C2 Ge1 Si5 [P3m1, trigonal] | PBEsol | volume per atom: 14.5 Å3/atom
KZC [I4/mmm, tetragonal] | BEEF-vdW | volume per atom: 28.2 Å3/atom; vs lab value: K2ZnCl4 (Pna21): volume = 29.54 Å³/atom (diffraction)
anatase titania [I41/amd, tetragonal], (001) in-plane biaxial strain of +0.8% | Buckingham (force field) | volume per atom: 11.4 Å3/atom; vs lab value: unstrained TiO2 (I41/amd): volume = 12.01 Å³/atom (diffraction)
bcc sulphur hexafluoride | LDA | volume per atom: 12.5 Å3/atom; vs lab value: SF6 (C2/m): volume = 12.64 Å³/atom (diffraction)
Au1 Si1 Y1 [P63mc, hexagonal] | MACE-MPA-0 (machine-learned potential) | volume per atom: 20.6 Å3/atom; vs lab value: volume = 20.03 Å³/atom (diffraction)
Na2 P1 Rb1 S4 [I-42m, tetragonal] | r2SCAN | volume per atom: 25.9 Å3/atom
Ge2 O8 Ti1 Zr1 [Immm, orthorhombic], external pressure of 10 GPa | rigid-ion Morse (force field) | volume per atom: 10.2 Å3/atom
Mg2 Pt1 Zn1 [P63/mmc, hexagonal] | r2SCAN+D3(BJ)-ATM | volume per atom: 17.4 Å3/atom
As4 Ca4 Cd1 Zn1 [Cm, monoclinic] | PBEsol | volume per atom: 23.8 Å3/atom
Al2 Ni1 Pd1 Ta2 [C2/m, monoclinic] | HSE06 | volume per atom: 14.6 Å3/atom
Al2 As1 Bi3 In2 [R3m, rhombohedral] | optB88-vdW | volume per atom: 33.8 Å3/atom
Be1 Cd1 Se2 [Pmc21, orthorhombic] | r2SCAN | volume per atom: 22.4 Å3/atom
Ba3 O7 Ti2 [Fmm2, orthorhombic], external pressure of 5 GPa | rigid-ion Morse (force field) | volume per atom: 13.8 Å3/atom
K5 P2 Rb1 [P3m1, trigonal], (0001) in-plane biaxial strain of -1.5% | HSE06 | volume per atom: 35.3 Å3/atom
Au2 Mg1 Sn2 Sr1 [P-3m1, trigonal] | HSEsol+SOC | volume per atom: 23.2 Å3/atom
Mg4 Se3 Te1 [Cm, monoclinic] | LDA | volume per atom: 27.6 Å3/atom
Ge1 Hf3 Si1 Zr1 [C2, monoclinic] | r2SCAN | volume per atom: 19.1 Å3/atom
Hf2 Nb1 Sb1 [P4/mmm, tetragonal] | HISS | volume per atom: 20.5 Å3/atom
Al5P2As3 [I-4m2], -1% biaxial strain in the (110) plane | LDA | volume per atom: 21.1 Å3/atom
Ni1 Si1 Zn2 [I4/mmm, tetragonal] | BLYP | volume per atom: 14.1 Å3/atom
dinickel germanide [P63/mmc, hexagonal] | r2SCAN+rVV10 | volume per atom: 11.4 Å3/atom
Al2 Ga1 Hf1 [I4/mmm, tetragonal] | PET-OMat-S (machine-learned potential) | volume per atom: 17.3 Å3/atom
CaAg2 [Imma], +3% biaxial strain in the (010) plane | r2SCAN | volume per atom: 23.8 Å3/atom; vs lab value: unstrained CaAg2 (Imma): volume = 23.05 Å³/atom (diffraction)
C1 Ga1 La3 [Pm-3m, cubic] | r2SCAN | volume per atom: 27.9 Å3/atom
YAsV2O8 [I-4m2] | r2SCAN+D3(BJ)-ATM | volume per atom: 12.6 Å3/atom
Cl6 Na2 Pb1 Sn1 [R3, rhombohedral] | HSE06 | volume per atom: 29.7 Å3/atom
SnZn3Se2STe [Cm] | r2SCAN | volume per atom: 25.4 Å3/atom
Sb1 Sr1 Ti1 [I4/mmm, tetragonal], (110) in-plane biaxial strain of -0.5% | r2SCAN+SOC | volume per atom: 27.5 Å3/atom
Mg2CdP2 [P3m1] | r2SCAN | volume per atom: 19.9 Å3/atom
C2 Li1 Lu1 O6 [R-3, rhombohedral] | r2SCAN+D4 | volume per atom: 10.3 Å3/atom
S3 Se3 Sn4 Zn2 [P3m1, trigonal] | GAM | volume per atom: 33.6 Å3/atom
Nb1 Ta4 W5 [P4/mmm, tetragonal] | r2SCAN | volume per atom: 16.8 Å3/atom